First-principles data

Stillinger-Weber (force field) run on wurtzite ZnS [P63mc], started as wurtzite finished: volume = 19.7 Å³/atom; vs measured: volume 19.81 Å³/atom (diffraction)
r²SCAN run on BaBi₃ [Pm3̄m] finished: calculated band gap = 0.00 eV
PBEsol run on ordered In₀.₅Ga₀.₅N [R3m], -0.5% uniaxial strain along [0001] finished: mean transverse strain = 0.124 %
PBEsol run on rock-salt BaTe, -1.5% uniaxial strain along [110] finished: Poisson's ratio (Hill average) = 0.269, longitudinal speed of sound in a polycrystal = 3.288 km/s, transverse speed of sound in a polycrystal = 1.848 km/s, elastic Debye temperature = 176.5 K
PW91 run on SrSi₂ [P6/mmm], on the lattice of SrGa2 finished: density of states within about 0.2 eV of the Fermi level = 0.615 states/eV per atom, mean Fermi velocity = 6.240 10⁵ m/s
BLYP run on Sc₃Rh₂Au [P3̄m1] (remark: doubtful: it includes the strain energy of another functional's geometry) finished: energy of mixing from ScRh and ScAu in the Pm-3m structure = 36.78 meV/atom
PET-OMAD-S (machine-learned potential) run on Cr₃Mo [Fm3̄m] finished: shear modulus (Hill average) = 91.66 GPa, Young's modulus (Hill average) = 245.2 GPa, highest zone-centre vibration of the computed cell = 281.2 cm⁻¹, energy of mixing from Cr and Mo in the Im-3m structure = 48.61 meV/atom, Poisson's ratio (Hill average) = 0.338, longitudinal speed of sound in a polycrystal = 6.612 km/s
r²SCAN run on RuPtAgTi [F4̄3m] finished: density of states within about 0.2 eV of the Fermi level = 0.864 states/eV per atom, mean Fermi velocity = 3.072 10⁵ m/s, shear modulus (Hill average) = 37.60 GPa, Young's modulus (Hill average) = 106.3 GPa, elastic constant C11 = 217.0 GPa, elastic constant C12 = 199.7 GPa
r²SCAN run on AlB2N2P [P3m1] finished: mean electron mass = 0.40 m_e
PW91 run on rock-salt SrS [Fm3̄m] finished: mean electron mass = 0.40 m_e
LDA run on breithauptite (NiSb) [P63/mmc], at 10 GPa (remark: doubtful) finished: mean Fermi velocity = 6.578 10⁵ m/s
WC run on alpha-GeTe [R3m], -1% biaxial strain in the (0001) plane finished: calculated band gap = 0.29 eV; vs measured: unstrained GeTe (R3m): optical gap 0.8 eV (crystalline, approximate absorption edge, probably Burstein-shifted above the true gap)
LDA run on GaP finished: hole mass (harmonic mean over directions) = 0.197 m_e; vs measured: hole mass 0.5 m_e (zincblende, 300 K)
PBEsol run on NaCl-type ScS finished: volume = 17.0 Å³/atom; vs measured: volume 17.23 Å³/atom (diffraction)
PBE run on B1 SrO, -2% biaxial strain in the (001) plane finished: energy relative to the unstrained cell = 8.549 meV/atom, mean in-plane stress, positive in tension = -4.090 GPa
GFN1-xTB (tight binding) run on Ni₃Si [Pm3̄m], at 6 GPa finished: volume = 11.7 Å³/atom
LDA run on WCu [P4/nmm] finished: energy of formation = 0.36 eV/atom
r²SCAN run on GeO₂ [Cc] finished: energy of formation = -1.75 eV/atom; vs measured: GeO2 (phase not stated): formation enthalpy -580 kJ/mol, or -2.004 eV/atom (298 K)
WC run on ceria (CeO2) [Fm-3m] finished: hole mass (harmonic mean over directions) = 1.418 m_e
LDA run on CaBGeH [P3m1] finished: energy of formation = -0.42 eV/atom
RPBE run on zinc-blende CdTe [F-43m] finished: calculated band gap = 0.90 eV; vs measured: band gap 1.45 eV (cubic)
PBE+D3(BJ) run on GaBP2 [R3m] (remark: doubtful) finished: mean electronic relative permittivity = 10.47, long-wavelength refractive index (mean over directions) = 3.236
PBE run on Ga₂AlAs₃ [I4̄m2], +2.25% uniaxial strain along [100] finished: mean electron mass = 0.06 m_e
PET-OMat-S (machine-learned potential) run on TiNiSi [F-43m], +1.2% uniaxial strain along [001] finished: volume = 14.5 Å³/atom; vs measured: unstrained TiNiSi (Pnma): volume 13.19 Å³/atom (diffraction)